Simulation summary

Within revTPSS, CdCu2GeTeSe3 in Cm is found to have a calculated band gap of 0.00 eV.
Ni5AgSn2 in Amm2 was studied in rSCAN (remark: doubtful: it includes the strain energy of another functional's geometry), where its formation energy equals -0.02 eV/atom.
Within HSE06, InAl3BP5 in R3m (on the lattice of InAl3BAs5) is found to have a calculated smallest direct gap of 0.889 eV.
BaCoSiO6 in P312 was studied in r²SCAN (remark: not the ground state; without LO-TO splitting), where its highest zone-center phonon equals 726 cm-1.
La3Zn2Si in P4/mmm was studied in SCAN, where its density of states within about 0.2 eV of the Fermi level equals 1.018 states/eV per atom.
Within r²SCAN, Sc2LuAlO6 in R-3 is found to have a density of 5.609 g/cm³, a mean distance to the nearest neighbour of 1.985 Å, a lattice constant a of 5.416 Å, a lattice constant c of 13.56 Å and a mean distance from the Sc site to its 3 nearest neighbours of 2.058 Å.
La2CuZn in Pmm2 was studied in mBEEF, where its volume equals 24.3 Å³/atom.
hcp Cd in P63/mmc (-1.5% uniaxial strain along [11-20]) was studied in GGA-PBEsol, where its resistivity at 300 K equals 7.2 μΩ cm. In experiments on unstrained Cd (hcp, P63/mmc), the resistivity is 7.3 μΩ cm.
Ru2CuAl3 in P3m1 was studied in PET-MAD-S 1.6 (machine-learned potential) (remark: without LO-TO splitting), where its highest zone-center phonon equals 382 cm-1.
Within SevenNet-l3i5 (machine-learned potential), Zn3CdSe4 in Amm2 is found to have a volume of 26.5 Å³/atom.
Within ωB97X, SrGaPO in P3m1 (constrained to the BaGaPO lattice) is found to have a calculated band gap of 6.60 eV.
Pt3Ag in P4/mmm was studied in r²SCAN, where its resistivity at 300 K equals 17.7 μΩ cm.
SnGeSi4 in P3m1 (at 1 GPa) was studied in LDA, where its volume equals 21.9 Å³/atom.
Zr2Si3C5 in I-4m2 was studied in MACE-MPA-0 (machine-learned potential), where its volume equals 12.6 Å³/atom.
Li4Sr3Ge2N6 in C2/m was studied in SevenNet-0 (machine-learned potential), where its volume equals 13.3 Å³/atom. Experiment gives Li4Sr3Ge2N6 (C2/m) a volume of 12.94 Å³/atom (diffraction).
SnSi3 in Pmmn was studied in GFN1-xTB (tight binding), where its volume equals 24.2 Å³/atom.
Ga2Al in P4/mmm was studied in rev-vdW-DF2, where its volume equals 18.8 Å³/atom.
Within r²SCAN, CoSn2 in I4/mcm is found to have a volume of 18.0 Å³/atom. In the lab, CoSn2 (I4/mcm) shows a volume of 18.42 Å³/atom (diffraction).
IrCu2Ga in P4/mmm was studied in GGA-PBEsol (remark: doubtful: differences from other cells or methods may come from unequal k-meshes, smearings or other settings; without LO-TO splitting), where its highest zone-center phonon equals 240 cm-1.
VWRhPt in Pmmm was studied in HSE12s (remark: without LO-TO splitting), where its highest zone-center phonon equals 249 cm-1.
LiKSO4 in I-4 was studied in PBEsol+D3, where its electron effective mass equals 0.59 m_e.
Within TM, NaCu2Ag3Cl6 in C2 (remark: doubtful: it includes the strain energy of another functional's geometry) is found to have an energy of mixing from CuAgCl2 and NaAgCl2 in the P-4m2 structure of 1.481 meV/atom.
Within HSE06, Ba2TiMnSe6 in P-3m1 ((0001) plane strained biaxially by +1.5%) (remark: not the ground state) is found to have a magnetic moment of 0.30 μB/atom.
WNi3Cd2 in P4/mmm was studied in r²SCAN (remark: without LO-TO splitting), where its highest zone-center phonon equals 235 cm-1.